{"formula": "CoAu₇", "sg": "No. 139", "xc": "DFT-LDA", "remark": "not the ground state", "DOS near EF (about ±0.2 eV) [states/eV per atom]": 0.892, "near-EF spin polarization [%]": -65.36, "largest single-site spin moment (m_max) [Bohr magnetons]": 1.617}
{"formula": "C₁₀H₁₀F₆BrN₂P", "sg": "No. 12", "xc": "PET-MAD-S 1.6+D3(BJ) (machine-learned potential)", "remark": "without LO-TO splitting", "ω_max(Γ) [cm⁻¹]": 3228}
{"formula": "C₄H₉NS₃", "sg": "No. 19", "xc": "DFT-LDA", "directionally averaged hole effective mass (harmonic mean) [m_e]": 1.846}
{"formula": "beta-oxygen", "sg": "No. 166", "xc": "HSE06+D3", "remark": "doubtful: the pseudopotential, basis or grid may have caused an error", "unit-cell edge length a [Å]": 3.431, "unit-cell edge length c [Å]": 11.25, "mass per unit volume [g/cm3]": 1.390, "experiment": "a = 3.307, c = 11.256 Å (β), density 1.495 g/cm³ (β, crystallographic)"}
{"formula": "cadmium nitride", "sg": "No. 164", "xc": "r²SCAN", "E_form [eV per atom]": 0.54, "experiment": "Cd3N2 (Sc2O3 type, Ia-3): formation enthalpy 38.6 kcal/mol (298 K)"}
{"formula": "Mo₂Co₅Ru", "sg": "No. 38", "xc": "HSE03", "DOS near EF (about ±0.2 eV) [states/eV per atom]": 0.515}
{"formula": "InFeI3", "sg": "C2/m", "xc": "HSE", "net magnetization [Bohr magnetons per atom]": 0.80}
{"formula": "Hf3ZrO8", "sg": "Amm2", "case": "+3% biaxial strain in the (001) plane", "xc": "evGW0@r2SCAN", "theoretical direct gap Eg,dir [eV]": 5.790}
{"formula": "Pd₉NiAg₂", "sg": "No. 123", "case": "(001) in-plane biaxial strain of -3%", "xc": "EAM (force field)", "elastic strain energy [meV/atom]": 13.37, "⟨σ∥⟩ (tension positive) [GPa]": -5.223}
{"formula": "Al3PAs2", "sg": "I-4m2", "xc": "GGA-PBEsol", "theoretical energy gap [eV]": 1.33}
{"formula": "SrCu2SiTe4", "sg": "I222", "xc": "PET-OMat-S (machine-learned potential)", "E_form [eV per atom]": -0.43}
{"formula": "LaFeIrSi₂", "sg": "No. 22", "case": "chemically ordered, I4̄m2", "xc": "r²SCAN", "V/N [Å³ per atom]": 17.0}
{"formula": "Mo₄CrMn₃", "sg": "No. 123", "xc": "PET-OMat-S (machine-learned potential)", "V/N [Å³ per atom]": 13.4}
{"formula": "Hg3Zn5S6Te2", "sg": "P3m1", "case": "+0.5% uniaxial strain along [0001]", "xc": "Stillinger-Weber (force field)", "elastic strain energy [meV/atom]": 0.166, "axial stress under uniaxial loading (tensile positive) [GPa]": 0.445}
{"formula": "C₆H₉InF₃NO", "sg": "No. 14", "xc": "r2SCAN+D3(BJ)", "E_form [eV per atom]": -0.70}
{"formula": "YMnCuP2", "sg": "I-4m2", "xc": "MACE-MPA-0 (machine-learned potential)", "remark": "not the ground state", "VRH shear modulus G [GPa]": 53.98, "Young's modulus (Voigt–Reuss–Hill average) [GPa]": 135.9, "elastic constant C11 [GPa]": 185.8, "elastic constant C12 [GPa]": 84.09, "elastic constant C13 [GPa]": 57.28, "elastic constant C33 [GPa]": 113.5}
{"formula": "LuMn₄Cu₃O₁₂", "sg": "No. 204", "xc": "HSE", "remark": "doubtful", "theoretical energy gap [eV]": 0.00}
{"formula": "Y₄AsP₂Sb", "sg": "No. 10", "xc": "r²SCAN", "V/N [Å³ per atom]": 25.0}
{"formula": "Ta₂Co", "sg": "No. 140", "case": "uniaxial [001] strain of -0.8%", "xc": "GGA-PBEsol", "V/N [Å³ per atom]": 15.0, "experiment": "unstrained Ta2Co (I4/mcm): volume 15.49 Å³/atom (diffraction)"}
{"formula": "Ge₂Te", "sg": "No. 63", "xc": "PET-OMAD-S (machine-learned potential)", "remark": "doubtful: it includes the strain energy of another functional's geometry", "E_form [eV per atom]": 0.04}
{"formula": "Ta₇Co", "sg": "No. 200", "case": "(001) in-plane biaxial strain of -0.75%", "xc": "PET-OMAD-S (machine-learned potential)", "elastic strain energy [meV/atom]": 2.279, "⟨σ∥⟩ (tension positive) [GPa]": -2.927}
{"formula": "HfTi₃Si₂Ge₂", "sg": "No. 6", "xc": "WC", "DOS near EF (about ±0.2 eV) [states/eV per atom]": 0.313}
{"formula": "Zr₄TaN₄", "sg": "No. 87", "xc": "GGA-PBEsol", "E_form [eV per atom]": -1.71}
{"formula": "YRu", "sg": "No. 221", "xc": "GGA-PBEsol", "remark": "without LO-TO splitting", "ω_max(Γ) [cm⁻¹]": 164}